* defect chalcopyrite mercury gallium selenide, ε_[001] = +1.5%, uniaxial: HSE06@PBE calculated smallest direct gap 1.785 eV; vs measured: unstrained HgGa2Se4 (thiogallate, I-4): smallest direct gap = 1.95 eV (300 K, optical)
* gallium aluminum nitride GaAl2N3 (No. 156), ε_[0001] = +3%, uniaxial: HSE06@PBE calculated smallest direct gap 4.013 eV; vs measured: GaAl2N3 (alloy, P63mc): band gap = 4.87 eV (film, optical transmittance and reflectance)
* lithium strontium indium telluride Li3SrInTe4 (No. 215): SevenNet-0+D3(BJ) (machine-learned potential) formation energy -0.71 eV per atom
* WC-type molybdenum phosphide: PBEsol volume 14.1 Å³ per atom; vs measured: volume = 14.35 Å³/atom (diffraction)
* ScYSi2O7 (No. 5): r2SCAN+D3(BJ)-ATM electron effective mass 1.92 electron masses
* NaAuTe (P4/nmm): PBE volume 25.9 Å³ per atom; vs measured: NaAuTe (P63/mmc): volume = 25.54 Å³/atom (diffraction)
* zincblende cadmium telluride: HSE06@PBE calculated band gap 1.46 eV; vs measured: band gap = 1.5 eV (sphalerite, at Γ)
* Hf2TaC3 (C2/m), C2/m order with 44% unlike pairs: optB88-vdW (remark: doubtful: it includes the strain energy of another functional's geometry) energy relative to the C2/m order with 50% unlike pairs -6.736 meV/atom
* ordered MoVS3.5Se0.5 (No. 6), ε_[001] = -1%, uniaxial: PBE+D3(BJ) lattice constant a 5.475 Å, lattice constant b 3.163 Å, lattice constant c 11.78 Å, density 4.863 g/cm³, mean distance to the nearest neighbour 2.378 Å, shortest distance from V to its first shell of neighbours 2.342 Å
* palladium silicide (Pd2Si) (No. 194): r2SCAN density 9.435 g/cm³, mean distance to the nearest neighbour 2.534 Å, lattice constant a 4.169 Å, lattice constant c 5.633 Å, mean distance from the Pd site to its first shell of neighbours 2.747 Å; vs measured: Pd2Si (hexagonal, large cell, P-62m): density = 9.46 g/cm³
* ilmenite cadmium metastannate: revTPSS (remark: doubtful: it includes the strain energy of another functional's geometry) energy relative to the R3m structure -247.7 meV/atom
* lithium cobalt oxide (LiCoO2) (No. 186): rSCAN energy relative to the R-3m structure 21.04 meV/atom
* Ti4Ge3C (No. 215): LDA lowest optical phonon at the zone centre (negative if imaginary) -84.86 cm⁻¹
* ordered YGa1.5Al1.5N4 (No. 6): PET-OMAD-S (machine-learned potential) volume 12.0 Å³ per atom
* intermetallic IrRh2Co3 (No. 8): r2SCAN density of states within about 0.2 eV of the Fermi level 0.938 states/eV per atom, spin polarisation near the Fermi level -20.24 %, largest spin moment on one atom 2.106 μB
* zinc oxide (ZnO) (No. 136): PET-OMAD-S (machine-learned potential) volume 12.3 Å³ per atom; vs measured: ZnO (P63mc): volume = 11.90 Å³/atom (293 K, diffraction)
* gold copper oxide AuCu3O2 (No. 166): PBE+D3(BJ) hole mass (harmonic mean over directions) 0.797 m_e
* intermetallic Fe3CoPd3 (No. 8): PET-OMat-S (machine-learned potential) bulk modulus 139 GPa
* Cs2PNO6 (Pm): AM05 volume 22.9 Å³ per atom
* ordered Mg0.5Hg0.5Se (No. 115): LDA elastic constant C33 59.94 GPa, elastic constant C44 21.55 GPa, Poisson's ratio (Hill average) 0.372, longitudinal speed of sound in a polycrystal 3.510 km/s, transverse speed of sound in a polycrystal 1.583 km/s, elastic Debye temperature 177.8 K
* lanthanum scandium tantalum oxide LaScTa2O8 (No. 8), (001) in-plane biaxial strain of +0.75%: MACE-MPA-0+D3(BJ) (machine-learned potential) volume 13.6 Å³ per atom
* Sn2As2O7 (No. 14): PBEsol volume 16.7 Å³ per atom
* NbSrKPO6 (No. 216): PBEsol formation energy -2.38 eV per atom
* lithium zinc antimonide (LiZnSb) (No. 129): PBE volume 21.0 Å³ per atom